Computed values

Calculations on cubic spinel ZnIn2O4 (ε_[111] = -1%, uniaxial) with CHGNet 0.3.0 (machine-learned potential) yield an average volume per atom of 13.1 A^3/atom.

With r²SCAN+rVV10, we obtain for hexagonal BN (ε_[0001] = +3%, uniaxial) (remark: doubtful) a hole effective mass (harmonic mean over directions) of 1.070 m_0.

With SCAN, we obtain for V3Mn3Sn2 (#6) (remark: doubtful) a computed bandgap energy of 0.00 eV.

Calculations on GaTa (#65) (ε_[010] = +3%, uniaxial) with PBE yield a lattice parameter a of 3.510 Å, a b of 4.554 Å, a lattice parameter c of 4.247 Å, a crystal density of 12.26 g/cm3, a mean distance to the closest neighbouring atom of 2.755 Å and a shortest Ga–neighbor distance in the first coordination shell of 2.755 Å.

With LDA, we obtain for TiSi2O6 (C222) (+2.4% biaxial strain in the (100) plane, other dimensions held) a me* of 2.57 m_0.

With PBEsol, we obtain for SnSi4C5 (#119) (remark: without LO-TO splitting) a highest Γ-point phonon frequency of 876 cm-1.

Calculations on Na2Se (#194) with PBEsol yield an average volume per atom of 23.2 A^3/atom. When Na2Se (Fm-3m) is measured, the volume is 26.31 Å³/atom (diffraction).

Calculations on HfTi2VO8 (Cmmm) with LDA yield a ΔEf of -3.36 eV/atom.

With LDA, we obtain for GeBi2Ga2Te7 (P-3m1) a near-Fermi-level density of states (DOS, window half-width ≈ 0.4 eV) of 0.369 states/eV per atom.

Calculations on Bi4As (#139) with PBE yield a near-Fermi-level density of states (DOS, window half-width ≈ 0.2 eV) of 0.660 states/eV per atom.

With PBE, we obtain for V3RhSi2Ge (#62) a net magnetization of 0.00 μB/atom.

Calculations on PbBrI (#156) ((0001) biaxial strain, ε∥ = +1.6%, ε⊥ = 0) with GW (G₀W₀@PBE) yield a computed bandgap energy of 3.41 eV.

Calculations on Na2CaOF2 (P4/mmm) (+1% uniaxial strain along [001]) with GW (G₀W₀@PBE) yield a computed bandgap energy of 4.52 eV.

Calculations on Ta3Mn3Sb2 (Pmm2) with PBE yield a net magnetization of 0.69 μB/atom.

Calculations on InGaN2 (#156) (ε_[11-20] = -0.5%, uniaxial) with PBEsol+D3(BJ) yield an E(ε) − E(0) of 0.256 meV/atom and a uniaxial normal stress (compression negative) of -0.983 GPa.

Calculations on a 2D form of SnSeTe (in the WSeTe lattice) with r2SCAN yield a work function φ of 5.38 eV.